Computed values

1. Ta2Ca3O8 (No. 88): r²SCAN gap slope with pressure 19.3 meV/GPa, theoretical gap slope with log volume -2.51 eV, theoretical least direct gap slope with log volume -2.66 eV, hydrostatic bulk modulus 130 GPa
2. langasite-type ZrGa5La3O14: r²SCAN gap slope with pressure 39.3 meV/GPa, theoretical gap slope with log volume -5.23 eV, theoretical least direct gap slope with log volume -4.45 eV, hydrostatic bulk modulus 133 GPa
3. MgGa2S4 (C2/c): r²SCAN gap slope with pressure 52.8 meV/GPa, theoretical gap slope with log volume -2.30 eV, theoretical least direct gap slope with log volume -2.30 eV, hydrostatic bulk modulus 43.5 GPa
4. TiHf3Ba4O12 (No. 38): r²SCAN gap slope with pressure -17.5 meV/GPa, theoretical gap slope with log volume 2.75 eV, hydrostatic bulk modulus 157 GPa
5. Ba3BP3O12 (No. 73): r²SCAN gap slope with pressure 63.1 meV/GPa, theoretical gap slope with log volume -4.14 eV, theoretical least direct gap slope with log volume -4.11 eV, hydrostatic bulk modulus 65.6 GPa
6. Ca4AsNSe (No. 107): r²SCAN gap slope with pressure -36.2 meV/GPa, theoretical gap slope with log volume 2.11 eV, theoretical least direct gap slope with log volume 1.94 eV, hydrostatic bulk modulus 58.2 GPa
7. BaCu2S2 (I4/mmm): r²SCAN gap slope with pressure -21.5 meV/GPa, theoretical gap slope with log volume 1.56 eV, theoretical least direct gap slope with log volume 1.56 eV, hydrostatic bulk modulus 72.5 GPa
8. NaFeS2 (C2/m): r2SCAN+rVV10 gap slope with pressure -99.9 meV/GPa, theoretical gap slope with log volume 2.09 eV, theoretical least direct gap slope with log volume 1.94 eV, log moment slope with log volume 0.30, hydrostatic bulk modulus 20.9 GPa
9. Ti3TeCl7 (No. 156): r2SCAN+U+rVV10 gap slope with pressure -35.4 meV/GPa, theoretical gap slope with log volume 0.47 eV, theoretical least direct gap slope with log volume 0.38 eV, log moment slope with log volume 0.02, hydrostatic bulk modulus 13.4 GPa
10. BaYb2Si3O10 (P21/m): r²SCAN gap slope with pressure 11.2 meV/GPa, theoretical gap slope with log volume -1.17 eV, theoretical least direct gap slope with log volume -1.25 eV, log moment slope with log volume -0.02, hydrostatic bulk modulus 104 GPa
11. SrCr(AsO4)2 (C2/m): r2SCAN+U gap slope with pressure 7.6 meV/GPa, theoretical gap slope with log volume -0.47 eV, theoretical least direct gap slope with log volume -0.45 eV, log moment slope with log volume 0.20, hydrostatic bulk modulus 61.3 GPa
12. Ga2Ba3Se6 (No. 15): r2SCAN+rVV10 gap slope with pressure -39.8 meV/GPa, theoretical gap slope with log volume 1.30 eV, theoretical least direct gap slope with log volume 1.30 eV, hydrostatic bulk modulus 32.8 GPa
13. Sr2CaPN (P4/mmm): r²SCAN gap slope with pressure -19.8 meV/GPa, theoretical gap slope with log volume 1.15 eV, theoretical least direct gap slope with log volume 1.15 eV, hydrostatic bulk modulus 58.0 GPa
14. Ge2V2O7 (No. 15): r2SCAN+U gap slope with pressure 4.4 meV/GPa, theoretical gap slope with log volume -0.37 eV, theoretical least direct gap slope with log volume -0.37 eV, log moment slope with log volume 0.09, hydrostatic bulk modulus 83.9 GPa
15. GaYF6 (No. 12): r2SCAN+rVV10 gap slope with pressure 28.4 meV/GPa, theoretical gap slope with log volume -1.04 eV, theoretical least direct gap slope with log volume -1.47 eV, hydrostatic bulk modulus 36.7 GPa
16. ThSO7Te (No. 14): r2SCAN+rVV10 gap slope with pressure 11.0 meV/GPa, theoretical gap slope with log volume -0.59 eV, theoretical least direct gap slope with log volume -0.52 eV, hydrostatic bulk modulus 53.5 GPa
17. K3NS2O6·H2O (No. 2): r²SCAN gap slope with pressure 190 meV/GPa, theoretical gap slope with log volume -4.98 eV, theoretical least direct gap slope with log volume -5.32 eV, hydrostatic bulk modulus 26.2 GPa
18. Sr2P2S6 (No. 14): r²SCAN gap slope with pressure -11.8 meV/GPa, theoretical gap slope with log volume 0.37 eV, theoretical least direct gap slope with log volume 0.37 eV, hydrostatic bulk modulus 31.8 GPa
19. Dion–Jacobson Nb3Ca2KO10 (No. 11): r²SCAN gap slope with pressure 3.9 meV/GPa, theoretical gap slope with log volume -0.29 eV, theoretical least direct gap slope with log volume -0.29 eV, hydrostatic bulk modulus 74.3 GPa [observed: Nb3Ca2KO10 (orthorhombic layered perovskite): bulk modulus 68.5 GPa (powder, 298 K, from linear compressibilities, no pressure medium, synchrotron XRD)]
20. KCeF4 (Pnma): r2SCAN+U gap slope with pressure -4.2 meV/GPa, theoretical gap slope with log volume 0.25 eV, theoretical least direct gap slope with log volume 0.30 eV, log moment slope with log volume 0.01, hydrostatic bulk modulus 60.2 GPa
21. Ba2GaTaO6 (Fm-3m): r²SCAN gap slope with pressure 13.2 meV/GPa, theoretical gap slope with log volume -2.28 eV, theoretical least direct gap slope with log volume -2.28 eV, hydrostatic bulk modulus 172 GPa
22. orthorhombic TaAgO3: r²SCAN gap slope with pressure -21.2 meV/GPa, theoretical gap slope with log volume 3.93 eV, theoretical least direct gap slope with log volume 3.93 eV, hydrostatic bulk modulus 185 GPa
23. BaMg(CO3)2 (R-3c): r²SCAN gap slope with pressure -25.0 meV/GPa, theoretical gap slope with log volume 1.71 eV, theoretical least direct gap slope with log volume 1.71 eV, hydrostatic bulk modulus 68.4 GPa [observed: bulk modulus 66.2 GPa (single crystal, single-crystal X-ray diffraction in a diamond-anvil cell)]
24. trigonal Y2O2S: r²SCAN gap slope with pressure 19.7 meV/GPa, theoretical gap slope with log volume -2.49 eV, theoretical least direct gap slope with log volume -2.91 eV, hydrostatic bulk modulus 127 GPa
25. Hg2Tl5I4Br5 (No. 140): r2SCAN+rVV10 gap slope with pressure -147 meV/GPa, theoretical gap slope with log volume 3.02 eV, theoretical least direct gap slope with log volume 3.28 eV, hydrostatic bulk modulus 20.6 GPa
26. Al2Cs3P3 (No. 11): r2SCAN+rVV10 gap slope with pressure -60.8 meV/GPa, theoretical gap slope with log volume 1.68 eV, theoretical least direct gap slope with log volume 1.68 eV, hydrostatic bulk modulus 27.6 GPa
27. matlockite-type BaIF (No. 129): r2SCAN+rVV10 gap slope with pressure -82.4 meV/GPa, theoretical gap slope with log volume 2.79 eV, theoretical least direct gap slope with log volume 2.79 eV, hydrostatic bulk modulus 33.8 GPa [observed: bulk modulus 47 GPa]
28. SrLaAuSe2S (Cmcm): r2SCAN+rVV10 gap slope with pressure 15.0 meV/GPa, theoretical gap slope with log volume -0.82 eV, theoretical least direct gap slope with log volume -0.82 eV, hydrostatic bulk modulus 54.8 GPa
29. Ga2Ca2Se2S3 (No. 164): r2SCAN+rVV10 gap slope with pressure 63.2 meV/GPa, theoretical gap slope with log volume -2.39 eV, theoretical least direct gap slope with log volume -2.39 eV, hydrostatic bulk modulus 37.8 GPa
30. MgSb2S4 (No. 12): r2SCAN+rVV10 gap slope with pressure -145 meV/GPa, theoretical gap slope with log volume 3.52 eV, theoretical least direct gap slope with log volume 1.29 eV, hydrostatic bulk modulus 24.3 GPa
31. CaSi(PO4)2 (C2/m): r²SCAN gap slope with pressure 69.0 meV/GPa, theoretical gap slope with log volume -6.08 eV, theoretical least direct gap slope with log volume -6.46 eV, hydrostatic bulk modulus 88.2 GPa
32. Mg2BaSb2 (No. 164): r2SCAN+rVV10 gap slope with pressure -18.2 meV/GPa, theoretical gap slope with log volume 0.74 eV, theoretical least direct gap slope with log volume 0.70 eV, hydrostatic bulk modulus 41.0 GPa